HSE06 run on CrAlSe3 (space group Cmc21), Va_Al^{×}, 30-atom simulation cell (remark: doubtful) finished: computed widest gap in the density of states around EF = 0.383 eV, computed HOMO-LUMO gap = 0.383 eV, cell spin magnetic moment = 15 μ_B, maximum spin magnetic moment on a single atom = 3.146 μ_B
HSE06 run on Cd2ZnSe3 (space group P3m1), Ag_Cd (site 2 of 2), sublattice concentration 1/8 finished: computed widest gap in the density of states around EF = 1.360 eV, computed HOMO-LUMO gap = 0.000 eV; vs experiment: undoped Cd2ZnSe3 (alloy, P63mc): band gap = 1.99 eV (295 K, photoluminescence)
LDA run on chalcopyrite ZnSnP2 (space group I-42d) finished: computed widest gap in the density of states around EF = 0.744 eV, computed HOMO-LUMO gap = 0.744 eV; vs experiment: band gap = 1.45 eV (chalcopyrite, 300 K, direct, undoped)
r²SCAN50 run on TiSnS2Se2 (space group P-3m1), S_Sn^{×}, 54-atom simulation cell (remark: doubtful) finished: computed widest gap in the density of states around EF = 3.292 eV, computed HOMO-LUMO gap = 3.292 eV